Calculated properties

Task: estimate the HSE06 hybrid DFT result for Sr3Ga2As4 [C2/c] (+1.6% biaxial strain in the (100) plane, other dimensions held).
Answer: calculated minimum direct band gap 1.394 eV, energy difference ΔE with respect to the unstrained lattice 4.268 meV/atom and average in-plane normal stress (+ tensile, − compressive) 1.696 GPa

When unstrained Y2S3 (monoclinic, P21/m) is measured, the band gap is 2.58 eV.
Task: estimate the SOGGA result for monoclinic Y2S3 [P2_1/m] (fixed Bi2S3 cell).
Answer: calculated minimum direct band gap 1.975 eV

Task: estimate the r²SCANh result for cubic IrSbTe [P2_13] ((111)-plane biaxial strain: +2%).
Answer: calculated minimum direct band gap 1.637 eV

Q: What does HSE06 hybrid DFT give for monoclinic Sr2CaGa2As4 [C2/m] (fixed Sr2CaIn2As4 cell)?
A: The calculated minimum direct band gap is 0.415 eV.

Task: estimate the r2SCAN meta-GGA result for orthorhombic CaMgTi4O10 [Amm2] (+1% strain along the [001] axis, no transverse cell relaxation).
Answer: calculated minimum direct band gap 3.244 eV

Task: estimate the evGW@r²SCAN result for tetragonal AlSiTaO6 [P4_2nm].
Answer: calculated minimum direct band gap 5.111 eV

Task: estimate the HSE06 hybrid DFT result for SrPb2SnTe3S [Pm] (on the lattice of CaPb2SnTe3S).
Answer: calculated minimum direct band gap 1.150 eV and hole effective mass (harmonic mean over directions) 0.134 m_e

Task: estimate the HSE06 hybrid DFT result for Ba3Mg2Cu2As4 [P-3m1].
Answer: calculated minimum direct band gap 1.212 eV and median ħω of optical transitions 4.006 eV

Q: What does DD-RSH-CAM give for GeSiO3 [P2/c] (on the lattice of SnSiO3)?
A: The calculated minimum direct band gap is 5.778 eV.

Task: estimate the HSE06+D3 result for triclinic C3H5NTe2 [P-1] (at 1 GPa).
Answer: calculated minimum direct band gap 2.784 eV

Task: estimate the PBE0 result for monoclinic Sr2LuSbO6 [C2/m].
Answer: calculated minimum direct band gap 6.285 eV and median ħω of optical transitions 11.71 eV

Q: What does HSE06 hybrid DFT give for monoclinic Mg2Pb5S5Se2 [Cm]?
A: The calculated minimum direct band gap is 1.327 eV and the median ħω of optical transitions is 3.974 eV.

Task: estimate the r2SCAN meta-GGA result for RbKPb2Bi2 [P3m1].
Answer: calculated minimum direct band gap 0.487 eV

Task: estimate the HSE06+D3 result for monoclinic Sc6S2Se2Te5 [C2/m] (at 1.5 GPa).
Answer: calculated minimum direct band gap 1.344 eV

Task: estimate the HSE06+D3(BJ) result for monoclinic C3H6S [P2_1/c].
Answer: calculated minimum direct band gap 3.036 eV

In experiments on Ar (Fm-3m) at ambient pressure, the band gap is 14.2 eV (exciton series limit in absorption and reflection).
Q: What does r²SCAN+rVV10 give for hcp Ar [P63/mmc] (at 2 GPa)?
A: The calculated minimum direct band gap is 9.877 eV.